Computed values

## Ca3In3S3I2Cl (Cm)
r²SCAN+rVV10 results
remark: doubtful
electron effective mass: 1.02 m_0

## intermetallic V6CuAg3 (Amm2)
PET-OMat-S (machine-learned potential) results
GH: 38.09 GPa
Young's modulus (Voigt–Reuss–Hill average): 104.2 GPa
maximum phonon frequency at Γ (simulation cell): 301.6 cm⁻¹
E_mix (ref. V3Ag2 and V3Cu2, both I4/mmm): 29.18 meV/atom
isotropic Poisson ratio (VRH): 0.368
longitudinal acoustic velocity (polycrystalline average): 4.820 km s⁻¹

## Ba2NbO4 (I4/mmm)
SCAN+rVV10 results
formation energy: -3.14 eV/atom

## scandium aluminum nitride Sc3Al2N5 (R-3m), (0001)-plane biaxial strain: +3%
r2SCAN results
calculated energy gap: 0.85 eV

## SbSeI (C2/m)
r²SCAN+D3(BJ) results
V/N: 32.8 Å3/atom
measured: SbSeI (Pnma): volume 31.15 Å³/atom (diffraction)

## PtP2 (Pa-3), on the lattice of PtAs2
HISS+SOC results
calculated minimum vertical band gap: 1.933 eV

## LaSeAt (R-3m)
PET-MAD-S 1.6+D3(BJ) (machine-learned potential) results
maximum phonon frequency at Γ (simulation cell): 181.4 cm⁻¹

## tetragonal Fe2B, pressure: 8 GPa
r2SCAN results
V/N: 8.9 Å3/atom
measured: Fe2B (I4/mcm) at ambient pressure: volume 9.24 Å³/atom (diffraction)

## strontium cadmium mercury arsenide Sr4CdHgAs4 (Cm)
HSE06 results
calculated energy gap: 0.86 eV

## rubidium actinium selenide RbAcSe2 (P63/mmc)
HSE06 results
calculated minimum vertical band gap: 3.578 eV

## zinc bismuth iodide ZnBiI (Cmcm)
r²SCAN+D3(BJ) results
remark: doubtful: the gap is so narrow that the bands may be inverted
electron effective mass: 0.07 m_0

## lanthanum aluminum oxide LaAlO3 (Imma), at the lattice parameters of YAlO3
r2SCAN results
remark: without LO-TO splitting
highest Γ-point phonon frequency: 859 cm⁻¹

## SbAlF6 (R-3), at the lattice parameters of IrAlF6
HISS results
calculated minimum vertical band gap: 6.135 eV

## InSeS2 (P1)
M08-HX results
calculated energy gap: 4.01 eV

## molybdenum gallium carbide Mo2GaC (R3m)
TPSS results
calculated energy gap: 0.00 eV
measured: Mo2GaC (P63/mmc): band gap 0 eV (a metal, no gap)

## erbium lutetium vanadium oxide ErLuV2O8 (I-4)
r2SCAN results
formation energy: -3.26 eV/atom

## calcium gallium oxide CaGa2O4 (Fd-3m)
PBEsol results
electron effective mass: 0.30 m_0

## ZnIn4N4S (R3m), (0001)-plane biaxial strain: -1%
PBEsol results
V/N: 15.9 Å3/atom

## 1T-GeTe2
HSE06 results
remark: doubtful: it includes the strain energy of another functional's geometry
formation energy: 0.13 eV/atom

## antiperovskite La3InO
PBEsol results
near-Fermi-level density of states (DOS, window half-width ≈ 0.2 eV): 0.642 states/eV per atom
GH: 39.73 GPa
Young's modulus (Voigt–Reuss–Hill average): 101.0 GPa
second-order elastic constant C11: 134.1 GPa
second-order elastic constant C12: 42.99 GPa
second-order elastic constant C44: 36.26 GPa

## lanthanum zinc phosphide LaZn2P2 (I4/mmm)
HSE06 results
remark: without LO-TO splitting
highest Γ-point phonon frequency: 282 cm⁻¹

## zirconium vanadium carbide ZrVC2 (P63/mmc)
PBEsol results
near-Fermi-level density of states (DOS, window half-width ≈ 0.2 eV): 0.458 states/eV per atom
GH: 153.9 GPa
Young's modulus (Voigt–Reuss–Hill average): 385.4 GPa
second-order elastic constant C11: 414.8 GPa
second-order elastic constant C12: 161.1 GPa
second-order elastic constant C13: 182.5 GPa

## Sc2InGaN4 (P2/m)
r2SCAN results
ρ_calc: 6.112 g/cm^3
mean nearest-neighbor separation: 2.218 Å
lattice constant a: 5.405 Å
lattice parameter b: 3.194 Å
c-axis lattice parameter: 5.527 Å
conventional unit-cell parameter β: 109.8 °

## BeO (P42/mnm), at 5 GPa
PBEsol results
remark: without LO-TO splitting
highest Γ-point phonon frequency: 985 cm⁻¹
measured: BeO (bromellite, P63mc) at ambient pressure: highest zone-centre phonon 1097 cm⁻¹ (Raman)

## MgSnAsSb (R3m)
PBEsol results
remark: without LO-TO splitting
highest Γ-point phonon frequency: 306 cm⁻¹

## IrSbP (P21/c), (001)-plane biaxial strain: +1.5%
r2SCAN results
remark: doubtful
average electronic part of the relative permittivity: 18.18
directionally averaged long-wavelength refractive index: 4.263

## Si5GeSn4 (I-4m2)
PET-OMat-S (machine-learned potential) results
formation energy: 0.14 eV/atom

## intermetallic Ti2VAu (Ama2)
PBEsol results
lowest zone-centre optic mode frequency (negative when imaginary): 101.0 cm⁻¹
electron-phonon coupling constant λ: 0.369
electronic mean free path at T = 300 K: 3.922 nm

## LiTiNO (Pmmn)
r2SCAN results
lowest zone-centre optic mode frequency (negative when imaginary): 99.99 cm⁻¹
average electronic part of the relative permittivity: 7.883
directionally averaged long-wavelength refractive index: 2.808

## Al3BP3As (Pmm2)
HSE03+SOC results
calculated minimum vertical band gap: 1.084 eV

## VRuNiAu (Pmmm), on the lattice of VRuPtAu
PET-OMat-S (machine-learned potential) results
remark: without LO-TO splitting
highest Γ-point phonon frequency: 185 cm⁻¹

## GeF4 (I-43m), pressure: 2 GPa
PBEsol+D3(BJ) results
lowest zone-centre optic mode frequency (negative when imaginary): 148.7 cm⁻¹